Sc2FeSi2 (space group C2/m) by r²SCAN → maximum magnetic moment on an individual atom 1.90 μB, magnetisation μ_0M 0.00 T, magnitude of the spin polarization at the Fermi level 0.00 %, energy by which FM order is favored over the best competing order -69 meV per magnetic atom
brucite-type manganese hydroxide by r2SCAN+U+rVV10 → maximum magnetic moment on an individual atom 4.29 μB, magnetisation μ_0M 0.00 T, energy by which FM order is favored over the best competing order -3 meV per magnetic atom; vs experiment: ordered moment = 4.95 μB (for Mn, at a low temperature)
Li4Ni5Co3O16 (space group Cm) by r2SCAN+U (remark: the magnetic order is undecided) → maximum magnetic moment on an individual atom 1.63 μB, magnetisation μ_0M 0.05 T, energy by which FM order is favored over the best competing order -15 meV per magnetic atom
Re2Co21B6 (space group Fm-3m) by r²SCAN → maximum magnetic moment on an individual atom 2.11 μB, magnetisation μ_0M 0.99 T, magnitude of the spin polarization at the Fermi level 56 %, energy by which FM order is favored over the best competing order 19 meV per magnetic atom
CuGa2O4 (copper(II) gallate) (space group I4_1/amd) by r2SCAN+rVV10 → maximum magnetic moment on an individual atom 0.69 μB, magnetisation μ_0M 0.00 T, energy by which FM order is favored over the best competing order -4.2 meV per magnetic atom
MgIrO4 (space group P2_1/c) by HSE → maximum magnetic moment on an individual atom 0.98 μB, magnetisation μ_0M 0.00 T
Y2V2O7 (space group I-4m2) by GGA-PBEsol → maximum magnetic moment on an individual atom 0.78 μB, magnetisation μ_0M 0.19 T, magnitude of the spin polarization at the Fermi level 100 %, energy by which FM order is favored over the best competing order 19 meV per magnetic atom
Fe3ZnSb8 (space group P2/m) by r²SCAN → maximum magnetic moment on an individual atom 2.16 μB, magnetisation μ_0M 0.03 T, magnitude of the spin polarization at the Fermi level 0.00 %, energy by which FM order is favored over the best competing order -23 meV per magnetic atom
CuCrO4 (copper(II) chromate) (space group Cmcm) by r2SCAN+U → maximum magnetic moment on an individual atom 0.72 μB, magnetisation μ_0M 0.00 T, energy by which FM order is favored over the best competing order -3 meV per magnetic atom
Tc7Fe3 (space group P2_1) by r²SCAN (remark: the magnetic order is undecided) → maximum magnetic moment on an individual atom 2.52 μB, magnetisation μ_0M 0.51 T, magnitude of the spin polarization at the Fermi level 17 %, energy by which FM order is favored over the best competing order 0.0 meV per magnetic atom
Pb4Sn11WTe16 (space group I4/mmm) by r2SCAN+rVV10 (remark: the magnetic order is undecided) → maximum magnetic moment on an individual atom 2.25 μB, magnetisation μ_0M 0.04 T, magnitude of the spin polarization at the Fermi level 78 %, energy by which FM order is favored over the best competing order 3 meV per magnetic atom
PbNi7Ge12O32 (space group Cm) by r2SCAN+U (remark: the magnetic order is undecided) → maximum magnetic moment on an individual atom 1.70 μB, magnetisation μ_0M 0.04 T, energy by which FM order is favored over the best competing order -1 meV per magnetic atom